Computed values

formula & symmetry & system & functional & calculated bandgap [eV] & experiment \\
\hline
Hf2Zr2C3O & R-3m & at 10 GPa & HISS+SOC & 0.0 & - \\
ordered WSi1.5Ge0.5 & Amm2 & -2.4% uniaxial deformation along [100] & PBEsol & 0.0 & - \\
ZrMo2Se4Te2 & Cm & (010) in-plane biaxial strain of -1.5% & rVV10 & 0.0 & - \\
LaIrSbO6 & P312 & - & MS-B86bl & 0.0 & - \\
Co4CO & Fdd2 & - & PBEsol+DMFT & 0.0 & - \\
Ni2AuCuSn4 & P-31m & - & HSE12s & 0.0 & - \\
PdCo2Pt5Ni2 & P2/m & -1% uniaxial deformation along [100] & HSE06 & 0.0 & - \\
ZnTiCl6 & R-3 & - & rSCAN & 2.0 & - \\
MgBe2Zn2S5 & R3m & R3m order with 20% unlike pairs & HSE06 & 3.9 & - \\
InGa2Al3As6 & R3 & - & HSE06 & 1.6 & - \\
Cs2CuBrCl6 & I4/mmm & +1.5% shear strain between [001] and [100] & CAM-B3LYP & 4.2 & - \\
CuGa2SbSe2 & I-4m2 & - & HSE06 & 0.3 & - \\
anti-rutile Ti2N & - & - & WC & 0.0 & - \\
CdSr2O3 & C2/m & - & DD-RSH-CAM+SOC & 4.8 & - \\
W3Pt & Pm-3n & (001) in-plane biaxial strain of -1% & HSE06 & 0.0 & - \\
A7 P & R-3m & +0.5% uniaxial deformation along [1-100] & LDA & 0.0 & unstrained P (black phosphorus (orthorhombic), Cmce): band gap = 0.33 eV (4.4 K, scanning tunneling spectroscopy) \\
Al3GaS4F4 & P3m1 & - & LDA & 3.4 & - \\
GeSi5C2 & Pm & - & HSE06 & 0.0 & - \\
C7H5P & Pc & - & rVV10 & 2.6 & - \\
Cs2SnClBr5 & I4mm & - & LAK & 2.1 & - \\
Ba2Zn3 & R-3m & - & r2SCAN & 0.0 & - \\
ordered In0.25Al0.75P & Amm2 & (100) in-plane biaxial strain of +2% & r2SCAN0 & 2.8 & - \\
Sc2FeAlC & P4/mmm & P = 3 GPa & HSE06 & 0.0 & - \\
Ti3Fe4Ga & P4/mmm & - & SCAN & 0.0 & - \\